First-principles data

indium phosphide (InP)
functional: PET-OMAD-S (machine-learned potential)
volume: 25 Å³ per atom
experiment: volume 25.41 Å³/atom (diffraction)

BaSrO2 in P4/mmm, Y substituting for Ba, 1 in 8
functional: DFT-PBE
remark: doubtful: the moment doesn't fit the electron count, so bands are partly filled on this k-mesh
theoretical maximum gap around the Fermi energy: 2.223 eV
theoretical ε(lowest unoccupied) − ε(highest occupied): 0.000 eV

tetragonal CoNi2Si6 in I4/mmm, (100) slab, thickness t = 5.7 Å
functional: DFT (r2SCAN)
remark: doubtful: it includes the strain energy of another functional's geometry
surface energy: 1.7 J/m²

NbV2Si6 in C222, (001) surface, 12.8 Å film
functional: DFT-PBEsol
theoretical band gap: 0.0 eV

monoclinic Co2GeSi in P2_1, (100) slab, thickness t = 13.6 Å
functional: DFT-PBE
electron work function: 4.5 eV

orthorhombic Al2PAs in Pmn2_1, (110) slab, thickness t = 10.2 Å
functional: DFT-PBEsol
surface energy: 0.8 J/m²

tetragonal CoNiAl2 in P4/mmm, (110) slab, thickness t = 8.0 Å
functional: DFT-PBEsol
avg. NN distance rNN: 2.417 angstrom
film thickness measured between the outermost atomic centers: 6.206 angstrom
smallest interatomic separation: 2.372 angstrom

Ag4BrCl3 in Pm-3m
functional: GFN1-xTB (tight binding)
Hill-averaged shear modulus GH: 8.52 GPa
aggregate Young's modulus Y (VRH): 24.38 GPa
alloy formation enthalpy from the Fm-3m parent compounds AgBr and AgCl: -0.194 meV atom⁻¹
Hill-averaged Poisson ratio: 0.430
polycrystalline P-wave velocity: 3.503 km s⁻¹
isotropic aggregate VS: 1.226 km s⁻¹

C54 titanium digermanide in Fddd, (001) slab, thickness t = 8.7 Å
functional: DFT-PBEsol
avg. NN distance rNN: 2.608 angstrom
film thickness measured between the outermost atomic centers: 6.754 angstrom
smallest interatomic separation: 2.564 angstrom

monoclinic W3MoS4Te4 in Pm
functional: rev-vdW-DF2
formation energy per atom: -0.5 eV atom⁻¹

HfTiRuN3 in P3m1, neutral Ru vacancy, 24-atom cell, from the pure elements
functional: DFT-PBEsol
E_f: -1.7 eV

silver (Ag), point defect Au_Ag, sublattice concentration 1/27
functional: DFT-PBE
remark: doubtful: the k-mesh, or the interpolation on it, may be too coarse
N(E) within ~0.4 eV of EF: 0.297 states/eV per atom

bcc tantalum, (110) slab, thickness t = 4.6 Å
functional: WC
electron work function: 4.7 eV
experiment: work function 4.8 eV (bcc, single crystal, (110) face, thermionic emission)

triclinic MoTe4Br in P-1, atomically thin sheet, 1L
functional: HSE06@PBE
ionization potential (IP): 5.4 eV

Cd2Mn3Te5 in R3m, (11-20) surface, 6.8 Å film
functional: DFT-PBEsol
remark: not the ground state
surface energy: 0.3 J/m²

orthorhombic GaAl2Sb3 in Imm2, (010) slab, thickness t = 19.6 Å
functional: HSE06@PBE
ionization potential (IP): 5.0 eV